Computed values

When GeO2 (rutile structure, P42/mnm) is measured, the density is 6.279 g/cm³ (298 K). With PBE, we obtain for β-quartz GeO2 in P6222 a lattice constant a of 5.425 Å, a unit cell dimension c of 5.942 Å, a crystallographic density D_x of 3.441 g/cm^3, an average nearest-neighbor distance of 1.750 Å and a shortest interatomic distance involving Ge of 1.750 Å. Calculations on orthorhombic KErCoS₃ in Cmcm with PBE yield a lattice constant a of 3.901 Å, a unit-cell parameter b of 14.32 Å and a unit cell dimension c of 10.37 Å. Calculations on Ge2C3 in R-3m (at 4.5 GPa) with rVV10 yield a lattice constant a of 2.874 Å, a unit cell dimension c of 46.62 Å, a crystallographic density D_x of 5.415 g/cm^3, an average nearest-neighbor distance of 1.781 Å, a shortest Ge–neighbor distance in the first coordination shell of 1.919 Å and a d_max from Ge to its first coordination shell of 2.528 Å. Calculations on tetragonal CoNi₃Ge₂Si₂ in P4mm with PBEsol yield a lattice constant a of 4.487 Å, a unit cell dimension c of 4.761 Å, a crystallographic density D_x of 7.560 g/cm^3, an average nearest-neighbor distance of 2.354 Å, a shortest Ni–neighbor distance in the first coordination shell of 2.306 Å and a d_max from Ni to its first coordination shell of 2.719 Å. Calculations on monoclinic Sc₂GaAlO₆ in Cm (-0.5% [100] uniaxial strain) with PBEsol yield a lattice constant a of 11.64 Å, a unit-cell parameter b of 3.115 Å, a unit cell dimension c of 5.828 Å, a crystallographic density D_x of 4.458 g/cm^3, an average nearest-neighbor distance of 1.908 Å and a shortest O–neighbor distance in the first coordination shell of 1.785 Å. In experiments on unstrained GeBi4Te7 (GeSb4Te7 type, trigonal, P-3m1), a = 4.36 Å. In experiments on unstrained GeBi4Te7 (hexagonal, P-3m1), the density is 7.61 g/cm³. Calculations on GeBi4Te7 in P-3m1 (+1% biaxial strain in the (0001) plane) with rev-vdW-DF2 yield a lattice constant a of 4.432 Å, a unit cell dimension c of 23.68 Å, a crystallographic density D_x of 7.430 g/cm^3, an average nearest-neighbor distance of 3.091 Å, a shortest Ge–neighbor distance in the first coordination shell of 3.035 Å and a d_max from Ge to its first coordination shell of 3.035 Å. With r2SCAN, we obtain for trigonal Pb₅C₃Ge₂ in P3m1 (at a pressure of 0.5 GPa) a lattice constant a of 3.758 Å, a unit cell dimension c of 19.26 Å, a crystallographic density D_x of 8.582 g/cm^3, an average nearest-neighbor distance of 2.442 Å, a shortest Pb–neighbor distance in the first coordination shell of 2.278 Å and a volume change of -1.622 %. Calculations on Hf3ZrO8 in I-42m (+1% uniaxial strain along [001]) with PBEsol yield a lattice constant a of 5.046 Å, a unit cell dimension c of 10.39 Å, a crystallographic density D_x of 9.470 g/cm^3, an average nearest-neighbor distance of 2.066 Å, a shortest O–neighbor distance in the first coordination shell of 2.058 Å and a d_max from O to its first coordination shell of 2.601 Å. Experimentally, CoGe (C2/m) has a = 11.65, b = 3.807, c = 4.945 Å (on the paper's own axes) and a density of 8.24 g/cm³ (Ni3Sn4 type, pycnometric). With PBE, we obtain for monoclinic CoGe in C2/m a lattice constant a of 11.73 Å, a unit-cell parameter b of 3.761 Å, a unit cell dimension c of 4.932 Å, a crystallographic density D_x of 8.138 g/cm^3, an average nearest-neighbor distance of 2.400 Å and a β (conventional cell) of 99.42 deg. Calculations on monoclinic YSc₂In₂N₅ in Cm with PBEsol yield a lattice constant a of 10.82 Å, a unit-cell parameter b of 3.279 Å, a unit cell dimension c of 7.969 Å, a crystallographic density D_x of 6.415 g/cm^3, an average nearest-neighbor distance of 2.262 Å and a β (conventional cell) of 118.8 deg. Measurements on unstrained AgInS2 (chalcopyrite, I-42d) find a = 5.88, c = 11.2 Å and a density of 4.97 g/cm³. With r2SCAN, we obtain for chalcopyrite AgInS2 in I-42d (-3% biaxial strain in the (110) plane) a lattice constant a of 5.909 Å, a unit cell dimension c of 10.99 Å, a crystallographic density D_x of 4.974 g/cm^3, an average nearest-neighbor distance of 2.480 Å, a shortest Ag–neighbor distance in the first coordination shell of 2.538 Å and a d_max from Ag to its first coordination shell of 2.544 Å. In the lab, CuGaO2 (R-3m) shows a density of 6.034 g/cm³ (X-ray). Calculations on trigonal CuGaO₂ in P3m1 with PBEsol yield a lattice constant a of 3.178 Å, a unit cell dimension c of 5.420 Å, a crystallographic density D_x of 5.789 g/cm^3 and an average nearest-neighbor distance of 1.898 Å.